Simulation summary

Within r²SCAN, BaSrMgGa2Sb4 (Cm) (remark: doubtful) is found to have a DOS within ~0.2 eV of EF of 0.167 states/eV per atom.
Al4Pd5Y (P4/mmm) was studied in HSE03 (remark: doubtful), where its DOS within ~0.2 eV of EF equals 0.333 states/eV per atom.
MoW2Se3STe2 (P1) (ordered P1 structure with 38% unlike-atom pairs) was studied in r2SCAN+D3(BJ), where its heat of formation equals -0.54 eV per atom.
Within PBEsol, epsilon-Fe (uniaxial strain ε = +3% along [1-100]) is found to have a mean atomic volume of 10.0 Å^3/atom. Experimentally, unstrained Fe (Im-3m) has a volume of 11.64 Å³/atom (10 K, diffraction).
Cu2Mg2Ba3As4 (P-3m1) (uniaxial strain ε = +2% along [11-20]) was studied in B1WC, where its calculated Eg^dir equals 1.267 eV.
Within PBEsol, CuRh5Mn2 (I4/mmm) (at p = 16 GPa) (remark: not the ground state) is found to have a net spin moment of 0.00 μB/atom.
Within LDA, Sn2PtS6 (P-3m1) (remark: doubtful: it includes the strain energy of another functional's geometry) is found to have a heat of formation of -0.52 eV per atom.
Within r2SCAN+D3(BJ)-ATM, C13H10N4O5 (C2) (at 2 GPa) is found to have a mean atomic volume of 8.8 Å^3/atom. In the lab, C13H10N4O5 (C2) at ambient pressure shows a volume of 9.89 Å³/atom (120 K, diffraction).
Al7N5P2 (I-4m2) was studied in vdW-DF2, where its calculated bandgap equals 0.00 eV.
Within PET-OMat-S (machine-learned potential), Al8Ga4PtNiLa2 (I4/mmm) is found to have a lowest Γ-point phonon frequency excluding acoustic modes (imaginary reported as negative) of 68.71 cm-1.
Within r²SCAN, Mn3C4 (Immm) (same cell size and shape as Mn3B4) is found to have a net spin moment of 0.85 μB/atom.
BiScPb2O6 (R-3) (uniaxial strain ε = -0.75% along [0001]) was studied in HSE12, where its calculated bandgap equals 3.22 eV.
Within r²SCAN, Ga2V7O6 (C2/m) (same cell size and shape as Ti7Ga2O6) is found to have a net spin moment of 0.90 μB/atom.
xenotime-type ScPO4 (uniaxial strain ε = +2.4% along [100]) was studied in PBEsol, where its calculated Eg^dir equals 4.847 eV.
Within PBEsol, Al5RhTi2 (C2/m) is found to have an incompressibility of 127 GPa.
Ba2PBr (R-3m) was studied in rSCAN, where its calculated bandgap equals 1.48 eV.
Within PET-MAD-S 1.6 (machine-learned potential), ordered K0.5Na0.5CuTe0.5Se0.5 (P-3m1) (+3.6% [11-20]/[1-100] shear strain) is found to have a ΔE vs. the undeformed cell of 3.194 meV atom⁻¹ and a τ_shear of 1.167 GPa.
Within PBEsol, ordered Ba0.5Sr0.5Pb2O3 (Amm2) (same cell size and shape as BaSrSn4O6) is found to have an effective mass of electrons of 0.28 m_0.
Within r²SCAN, ZrNiGeAs (P4/nmm) is found to have a DOS within ~0.2 eV of EF of 0.601 states/eV per atom, a spin polarization near the Fermi level of -56.17 % and a largest on-site spin moment of 0.280 μB.
ordered Hg0.25Zn0.75S0.75Te0.25 (P3m1) was studied in r²SCAN (remark: doubtful: the gap is so narrow that the bands may be inverted), where its effective mass of electrons equals 0.11 m_0.
hcp Pt (P63/mmc) was studied in MS-PBEl, where its mean atomic volume equals 15.0 Å^3/atom. In experiments on Pt (Fm-3m), the volume is 15.09 Å³/atom (diffraction).
Sn4CuMnSc2 (Amm2) (same cell size and shape as Sc2MnCuGa4) was studied in PBEsol, where its average nearest-neighbour interatomic distance equals 2.499 Å and its average distance from the Sn site to its 12 nearest neighbors equals 2.842 Å.
β-BeO (ε_biax = -1% in the (001) plane) was studied in GW (G₀W₀@PBEsol), where its calculated bandgap equals 10.07 eV. In experiments on unstrained BeO (P63mc), the band gap is 10.4 eV.
NiCo3Ge3Si (R3) was studied in PBEsol, where its calculated bandgap equals 0.00 eV.